Computed values

formula  symmetry  system  method  remark  result  lab value
Pt2Mn3  P4/mmm, No. 123  uniaxial ε_[100] = +2%, ε_⊥ = 0  WC  not the ground state; doubtful  density of states within about 0.2 eV of the Fermi level 0.687 states/eV per atom; spin polarisation near the Fermi level 8.60 %; largest spin moment on one atom 3.879 μB  -
strontium stannate  Cmcm, No. 63  -  SevenNet-l3i5 (machine-learned potential)  -  formation energy -2.2 eV/atom  -
cubic copper nitride  -  +3% axial strain in the [111] direction  CAM-B3LYP  -  volume 14 Å³/atom  unstrained Cu3N (Pm-3m): volume 13.87 Å³/atom (diffraction)
AlWB4  P6/mmm, No. 191  -  rVV10  -  density of states within about 0.2 eV of the Fermi level 0.350 states/eV per atom  -
SnSrBaGe  Amm2, No. 38  -  DFT-LDA  -  formation energy -0.7 eV/atom  -
Al3Ti6CN2  C2/m, No. 12  -  AM05  -  volume 13 Å³/atom  -
TiZrSi  P-62m, No. 189  -  HSE  -  formation energy -0.9 eV/atom  -
SnGaNi  F-43m, No. 216  -  SevenNet-l3i5 (machine-learned potential)  -  volume 18 Å³/atom  -
wurtzite CdSe  P63mc  +1% uniaxial strain along [1-100]  r²SCAN  -  volume 29 Å³/atom  unstrained CdSe (P63mc): volume 28.05 Å³/atom (diffraction)
ScAg2CsP2O8  P-3m1, No. 164  -  SevenNet-l3i5 (machine-learned potential)  -  shear modulus (Hill average) 35.97 GPa; Young's modulus (Hill average) 92.49 GPa; elastic constant C11 138.9 GPa; elastic constant C12 62.61 GPa; elastic constant C13 47.61 GPa; elastic constant C33 82.51 GPa  -
Al2CoY  Cmcm, No. 63  -  optB86b-vdW  doubtful: it includes the strain energy of another functional's geometry  formation energy -0.6 eV/atom  -
ordered In0.8Al0.2N  R3m, No. 160  -4.5% axial strain in the [1-100] direction  GFN1-xTB (tight binding)  -  volume 16 Å³/atom  -
antimony telluride  Fdd2, No. 43  -  SevenNet-0 (machine-learned potential)  -  formation energy -0.1 eV/atom  Sb2Te3 (rhombohedral, R-3m): formation enthalpy -56.5 kJ/mol (298 K)
Co2GaTa  I4/mmm, No. 139  -  PBEsol+DMFT  -  theoretical band gap 0.0 eV  -
LiNi7  Fm-3m  -  PET-OMat-S (machine-learned potential)  -  bulk modulus 171 GPa  -
ordered LaHg0.75Zn0.25  P4/mmm, No. 123  pressure: 8 GPa  OFR2  -  volume 25 Å³/atom  -